Simulation summary

IBr (space group Cmcm), on the lattice of ICl / HSE06+D3 (remark: without LO-TO splitting) / highest phonon wavenumber at q = 0 (without LO–TO splitting): 192 cm⁻¹
vanadium sulfide VS2 (space group R-3m), under biaxial strain of -0.8% in the (0001) plane / rVV10 (remark: without LO-TO splitting) / highest phonon wavenumber at q = 0 (without LO–TO splitting): 416 cm⁻¹ [expt.: unstrained VS2 (P-3m1): highest zone-centre phonon = 390 cm⁻¹ (powder, 5 K, far-infrared absorption in a CsI pellet)]
La-Pt-Al compound LaPt3Al2 (space group P6/mmm), shear strain of +6.75% between the [0001] and [11-20] directions / PBEsol (remark: without LO-TO splitting) / highest phonon wavenumber at q = 0 (without LO–TO splitting): 393 cm⁻¹
Rb2CsKAg4S4 (space group C2/m) / PET-OMat-S (machine-learned potential) (remark: without LO-TO splitting) / highest phonon wavenumber at q = 0 (without LO–TO splitting): 257 cm⁻¹
Mg6TeS5 (space group Cm) / rVV10 (remark: without LO-TO splitting) / highest phonon wavenumber at q = 0 (without LO–TO splitting): 382 cm⁻¹
rubidium gold copper selenide Rb2AuCuSe2 (space group C2/m) / PBEsol (remark: without LO-TO splitting) / highest phonon wavenumber at q = 0 (without LO–TO splitting): 316 cm⁻¹
rock salt BaO (space group Fm-3m), under biaxial strain of +1% in the (001) plane / rigid-ion Morse (force field) (remark: without LO-TO splitting) / highest phonon wavenumber at q = 0 (without LO–TO splitting): 280 cm⁻¹ [expt.: unstrained BaO (Fm-3m): highest zone-centre phonon = 146 cm⁻¹ (infrared TO mode)]
YCoIn2 (space group Cmcm) / PBEsol (remark: without LO-TO splitting) / highest phonon wavenumber at q = 0 (without LO–TO splitting): 206 cm⁻¹
W-Mo-Ru compound WMoRu2 (space group P4/mmm) / PET-OMat-S (machine-learned potential) (remark: without LO-TO splitting) / highest phonon wavenumber at q = 0 (without LO–TO splitting): 205 cm⁻¹
CsVOBrCl3 (space group P1) / HSE06 (remark: without LO-TO splitting) / highest phonon wavenumber at q = 0 (without LO–TO splitting): 1118 cm⁻¹
LaRu2Si2N (space group I4/mmm), uniaxially strained by -3% along [110] / PET-OMat-S (machine-learned potential) (remark: without LO-TO splitting) / highest phonon wavenumber at q = 0 (without LO–TO splitting): 945 cm⁻¹
W-Cr compound W3Cr (space group Fm-3m) / HSE06 (remark: without LO-TO splitting) / highest phonon wavenumber at q = 0 (without LO–TO splitting): 268 cm⁻¹
LaCu2Zn2 (space group I4/mmm), +3% biaxial strain in the (110) plane / HSE06 (remark: without LO-TO splitting) / highest phonon wavenumber at q = 0 (without LO–TO splitting): 165 cm⁻¹
HfZrSe2Te2 (space group C2/m) / HSE06+D3(BJ) (remark: without LO-TO splitting) / highest phonon wavenumber at q = 0 (without LO–TO splitting): 243 cm⁻¹
WSi3C4 (space group Amm2), -3% biaxial strain in the (001) plane / PBEsol (remark: without LO-TO splitting) / highest phonon wavenumber at q = 0 (without LO–TO splitting): 845 cm⁻¹
H2CdO2 (space group Cm), under biaxial strain of +2% in the (001) plane / r2SCAN (remark: without LO-TO splitting) / highest phonon wavenumber at q = 0 (without LO–TO splitting): 3768 cm⁻¹ [expt.: unstrained H2CdO2 (P-3m1): highest zone-centre phonon = 3607 cm⁻¹ (powder, infrared absorption)]
RuPSe (space group P21/c), +2.25% biaxial strain in the (001) plane / r2SCAN (remark: without LO-TO splitting) / highest phonon wavenumber at q = 0 (without LO–TO splitting): 357 cm⁻¹
sodium palladium selenide Na2Pd3Se4 (space group Fmmm) / PBEsol (remark: without LO-TO splitting) / highest phonon wavenumber at q = 0 (without LO–TO splitting): 265 cm⁻¹
silver aluminum sulfide AgAlS2 (space group P-4m2) / LDA (remark: without LO-TO splitting) / highest phonon wavenumber at q = 0 (without LO–TO splitting): 461 cm⁻¹
iron cobalt germanide Fe2CoGe (space group P4/mmm), under biaxial strain of +1% in the (100) plane / r2SCAN (remark: without LO-TO splitting) / highest phonon wavenumber at q = 0 (without LO–TO splitting): 277 cm⁻¹
tin silicide SnSi7 (space group Cmm2) / PET-OMAD-S (machine-learned potential) (remark: without LO-TO splitting) / highest phonon wavenumber at q = 0 (without LO–TO splitting): 493 cm⁻¹
Ni5SiAs (space group P4/mmm) / HSEsol (remark: without LO-TO splitting) / highest phonon wavenumber at q = 0 (without LO–TO splitting): 339 cm⁻¹
InGa5P5Sb (space group P3m1), +2.4% biaxial strain in the (0001) plane / SevenNet-0 (machine-learned potential) (remark: without LO-TO splitting) / highest phonon wavenumber at q = 0 (without LO–TO splitting): 336 cm⁻¹
ThCr2Si2-type LaNi2As2, under biaxial strain of +0.75% in the (001) plane / PET-MAD-S 1.6 (machine-learned potential) (remark: without LO-TO splitting) / highest phonon wavenumber at q = 0 (without LO–TO splitting): 230 cm⁻¹